DFT results

compound, symmetry, system, method, remark, result, expt.
AgCaAsO4, #63, "neutral arsenic antisite on the silver site, 28-atom supercell", HSE06, -, mean radial shift ⟨Δr⟩ of the defect's first neighbours (negative if inward) -0.124 Å; max. displacement of host atoms 0.167 Å, -
Ga3CrTi4, #139, -, PBEsol, -, density of states within about 0.4 eV of the Fermi energy 0.772 states/eV per atom, -
Cu2K4RaRb5Sb4, #8, short dopant–dopant distance, PBEsol, "doubtful: the moment doesn't fit the electron count, so bands are partly filled on this k-mesh", total magnetic moment per cell 0.796 μ_B; largest atomic spin magnetic moment 0.035 μ_B, -
ZnCoZr2, #123, -, PBEsol, -, unit-cell parameter a 3.215 Å; unit-cell parameter c 6.470 Å, -
Ga6InP2As5, #44, "neutral gallium vacancy (site 5 of 6), 28-site supercell, all Δμ = 0 relative to the elemental phases", vdW-DF2, doubtful: it includes the strain energy of another functional's geometry, formation enthalpy 2.65 eV, -
InAlSi2S6, #149, -, LDA, -, me* 0.21 mₑ, -
InAl5Sb6, P3m1, "Pb substituting for In, 1 in 4", LDA, doubtful: it includes the strain energy of another functional's geometry, substitution energy E_sub 1.08 eV, -
PtKO6I, #149, -, HSE06, -, calculated width of the largest electronic gap close to EF 3.994 eV; calculated HOMO-LUMO gap 3.994 eV, -
Ag2CO3 (silver carbonate), #174, "silicon dopant on a carbon site (site 1 of 3), site fraction 1/6", r2SCAN, -, unit-cell parameter a 9.216 Å; unit-cell parameter c 3.261 Å; average distance from the impurity site to the 3 nearest atoms 1.572 Å; relative change in volume per atom 3.011 %, -
Al4Ga2InP7, #44, "neutral phosphorus vacancy (site 6 of 7), 28-site supercell, all Δμ = 0 relative to the elemental phases", HSE06, doubtful: it includes the strain energy of another functional's geometry, formation enthalpy 3.53 eV, -
Mg4HfAg5, P4/mmm, "(110) surface, 9.0 Å film", BEEF-vdW, -, density of states within about 0.2 eV of the Fermi energy 0.602 states/eV per atom, -
ThSi2-type yttrium disilicide, #141, "cerium dopant on an yttrium site, site fraction 1/10", PBEsol, -, density of states within about 0.4 eV of the Fermi energy 0.587 states/eV per atom, -
GaZr3Hf3Sb2, #189, -, PET-OMat-S (machine-learned potential), -, modulus of rigidity (Hill average) 61.53 GPa; Young's modulus (Voigt–Reuss–Hill average) 156.5 GPa; C11 202.8 GPa; C12 81.40 GPa; C13 75.04 GPa; C33 166.5 GPa, -
Ca5Sr4Ba4, #87, -, PET-OMAD-S (machine-learned potential), -, K0 12 GPa, -
Heusler Co2MnGa, Fm-3m, -, vdW-DF-cx, -, magnetic moment 1.02 Bohr magnetons per atom, "saturation moment per atom = 1.012 μB (L21 full Heusler (Cu2MnAl type), magnetometry)"
Ni2FeMn, #123, -, LDA, -, density of states within about 0.4 eV of the Fermi energy 1.172 states/eV per atom; largest atomic spin magnetic moment 2.773 μ_B, -